Computed values

- Zn₂AgNb in P4/mmm, #123: r²SCAN interband ε2 (0.5 eV) 44, interband ε2 (0.75 eV) 34, interband ε2 (1 eV) 32, interband ε2 (1.25 eV) 22, interband ε2 (1.5 eV) 13, interband ε2 (2 eV) 16
- VSiAs in P4/nmm, #129: r²SCAN (remark: metallic, and in good metals electrons carry most of the heat) electronic thermal conductivity by Wiedemann Franz at 300 K 26 W/(m K), bulk over shear modulus 1.28, longitudinal sound speed 7.34 km/s, transverse sound speed 4.54 km/s, mean sound speed 5.00 km/s, Debye temperature 615 K, minimum lattice thermal conductivity 1.6 W/(m K)
- PtLiCsBr₆ in P312, #149: r2SCAN+rVV10 theoretical least direct gap with spin-orbit coupling 1.84 eV
- Gd3AmZr4O14 in R-3m: r²SCAN magnetisation 0.59 T
- In₄Cu₂Sc₃ in C2/m, #12: r²SCAN field gradient Vzz (Cu) 1.99 ×10²¹ V/m², field gradient's asymmetry (Cu) 0.15, quadrupole coupling size (Cu) 10.6 MHz, highest NQR line (Cu) 5.31 MHz
- K2Er2HfSe6 in C2/m: r2SCAN+rVV10 (remark: 4f levels left out) theoretical band gap 1.85 eV
- BiAgLi₂Cl₆ in R3, #146: r²SCAN formation energy -1.42 eV per atom
- HfK₂Te₃O₁₂ in R3̄m, #166: r²SCAN electrons per atom (filled shells, K 3p) 6.0, band centre from the valence band top (filled shells, K 3p) -11.66 eV, electrons per atom (filled shells, Hf 5d) 1.7, band centre from the valence band top (filled shells, Hf 5d) -3.12 eV, electrons per atom (filled shells, Te 5s) 0.6, band centre from the valence band top (filled shells, Te 5s) -9.71 eV
- CrFe2GaN in C2/m: r²SCAN states at the Fermi level per eV per atom of its element (Cr 3d) 0.56, states at the Fermi level per eV per atom of its element (Fe 3d) 0.56, states at the Fermi level per eV per atom of its element (Ga 4s) 0.023, states at the Fermi level per eV per atom of its element (Ga 4p) 0.17, states at the Fermi level per eV per atom of its element (N 2p) 0.079
- In₈La in I4/mmm, #139: r²SCAN mean Bader basin volume (La) 25.1 Å³, mean Bader basin volume (In) 26.9 Å³
- AlPd₅P in P4/mmm, #123: r²SCAN states at the Fermi level 0.13 per eV per atom
- Mg₂BiNa₃O₆ in C2/m, #12: r²SCAN formation energy -2.02 eV per atom
- Ir₂Tm₅ in C2/c, #15: r²SCAN mean Bader basin volume (Tm) 20.0 Å³, mean Bader basin volume (Ir) 36.3 Å³
- GaPtPd₂ in P4/mmm, #123: r²SCAN field gradient Vzz (Pd) -4.65 ×10²¹ V/m², field gradient's asymmetry (Pd) 0.35, quadrupole coupling size (Pd) 74.2 MHz, highest NQR line (Pd) 21.8 MHz, field gradient Vzz (Ga) 0.73 ×10²¹ V/m², field gradient's asymmetry (Ga) 0.00
- NiCr2S4 in C2/m: r2SCAN shifted to the HSE06 gap refractive index at long wavelengths 3.41, electronic permittivity 11.6, refractive index at 589 nm 3.88, birefringence at long wavelengths 0.238, birefringence at 589 nm 0.698, onset of direct absorption at 1 per μm 1.65 eV
- C4H16N10O6S in P-1: r2SCAN+rVV10 shifted to the HSE06 gap refractive index at long wavelengths 1.63, electronic permittivity 2.67, refractive index at 589 nm 1.65, birefringence at long wavelengths 0.229, birefringence at 589 nm 0.246, Abbe number 44
- GaScRb₂I₆ in R3̄, #148: r2SCAN+rVV10 mean Bader basin volume (Rb) 32.4 Å³, mean Bader basin volume (Sc) 11.4 Å³, mean Bader basin volume (Ga) 22.8 Å³, mean Bader basin volume (I) 52.3 Å³
- Ga₃InAu₂ in P4̄m2, #115: r²SCAN mean interband ε2 from 800 to 2500 nm 34
- MgTi2MnIr2Al2 in P-4m2: r²SCAN plasma frequency 1.45 eV, rms Fermi velocity 2.19 ×10⁵ m/s, resistivity times mean free path 53.5 ×10⁻¹⁶ Ω m², lowest plasma frequency 1.28 eV, highest plasma frequency 1.53 eV, resistivity times mean free path along best axis 48.4 ×10⁻¹⁶ Ω m²
- Cs2Rb2IrO4 in C2/m: r²SCAN magnetic moment 0.00 μB per atom
- Sn₃Ru₂ in Pcca, #54: r²SCAN volume 19.1 Å³ per atom; vs measured: Sn3Ru2 (P-4c2): volume 18.88 Å³/atom (diffraction)
- CuAg9 in Pmmm: r²SCAN interband ε2 (0.5 eV) 5.0, interband ε2 (0.75 eV) 1.3, interband ε2 (1 eV) 0.51, interband ε2 (1.25 eV) 0.25, interband ε2 (1.5 eV) 0.16, interband ε2 (2 eV) 0.39
- GaS in C2/m, #12: r2SCAN+rVV10 shifted to the HSE06 gap onset of direct absorption at 1 per μm 2.90 eV, theoretical onset above band gap 0.16 eV, onset of direct absorption at 10 per μm 3.74 eV, direct absorption at 589 nm 0.00 per μm, efficiency of an ideal solar cell 0.5 μm thick by direct absorption 5.5 %
- RhSr₂ in Fm3̄m, #225: r²SCAN daylight through a 10 nm film 36 %, mean interband ε2 from 800 to 2500 nm 9.7